With PET-MAD-S 1.6+D3(BJ) (machine-learned potential), we obtain for MoWS4 in P-6m2 (-2% biaxial strain in the (0001) plane) an average volume per atom of 17.3 Å3/atom.
Calculations on Ge2As2Te5 in P-3m1 with rev-vdW-DF2 yield an average volume per atom of 27.6 Å3/atom.
Calculations on trigonal ordered Cd0.5Hg0.5Te in P3m1, No. 156 with Stillinger-Weber (force field) yield an average volume per atom of 33.8 Å3/atom.
With PBE+U, we obtain for tetragonal NiLuF6 in P4_2/mcm, No. 132 an average volume per atom of 11.7 Å3/atom.
With PBE, we obtain for rhombohedral LaOF in R-3m, No. 166 an average volume per atom of 16.2 Å3/atom. When it is measured, the volume is 15.96 Å³/atom (diffraction).
With PBE, we obtain for monoclinic Ni3IrGe2Si2 in Pm, No. 6 ((001) plane strained biaxially by +1%) an average volume per atom of 13.7 Å3/atom.
With PBEsol+U, we obtain for tetragonal TiPbO3 ((001) plane strained biaxially by +1.6%) an average volume per atom of 12.5 Å3/atom. Measurements on unstrained TiPbO3 (P4mm) find a volume of 12.63 Å³/atom (diffraction).
Calculations on hexagonal ZrN in P6_3/mmc, No. 194 (input structure in space group P-3m1) with PET-OMAD-S (machine-learned potential) yield an average volume per atom of 11.7 Å3/atom. When ZrN (Fm-3m) is measured, the volume is 11.99 Å³/atom (diffraction).